{"compound": "tetrataenite (NiFe)", "lab value": "NiFe (alloy, Fm-3m): ordered moment 2.6 μB (for Fe, neutron diffuse scattering)", "method": "PBE", "DOS within ~0.2 eV of EF [states/eV per atom]": 0.627, "average Fermi velocity [10⁵ m/s]": 4.781, "spin polarisation of the electronic states near the Fermi level [%]": -49.37, "highest spin magnetic moment among all atomic sites [μB]": 2.683}
{"compound": "HfTiN2 (hafnium titanium nitride)", "space_group": "C2/m, no. 12", "system": "(010) slab, 13.9 Å thick film", "method": "PBEsol", "DOS within ~0.2 eV of EF [states/eV per atom]": 0.413}
{"compound": "ThCu2Ge2 (thorium copper germanide)", "space_group": "I4/mmm, no. 139", "system": "(100) slab, 6.2 Å thick film", "method": "r2SCAN", "remark": "doubtful", "DOS within ~0.2 eV of EF [states/eV per atom]": 0.597}
{"compound": "intermetallic NiAl(10-11) surface", "space_group": "P6/mmm, no. 191", "system": "7.6 Å thick film", "method": "LDA", "DOS within ~0.2 eV of EF [states/eV per atom]": 0.639}
{"compound": "Y2Al3SnSi", "space_group": "Cm", "system": "(010) surface, 6.2 Å film", "method": "PBEsol", "DOS within ~0.2 eV of EF [states/eV per atom]": 0.626}
{"compound": "Ge2 Pb1 Si1(11-20) surface", "space_group": "R3m, no. 160", "system": "8.5 Å thick film", "method": "LDA", "remark": "doubtful", "DOS within ~0.2 eV of EF [states/eV per atom]": 0.237}
{"compound": "intermetallic Ir2Ni", "system": "slab cut parallel to the (0001) plane, slab thickness ca. 13 Å, Miller indices {111} in the underlying cubic lattice, Pd substitution at the outermost Ir positions", "method": "PBEsol", "DOS within ~0.2 eV of EF [states/eV per atom]": 1.435, "spin polarisation of the electronic states near the Fermi level [%]": -32.49, "highest spin magnetic moment among all atomic sites [μB]": 0.532}
{"compound": "intermetallic Ag2CuAl2", "system": "slab cut parallel to the (001) plane, t_film ≈ 9 Å, surface ∥ parent {110}_tet, Au replacing the outermost Ag", "method": "r2SCAN", "DOS within ~0.2 eV of EF [states/eV per atom]": 0.301}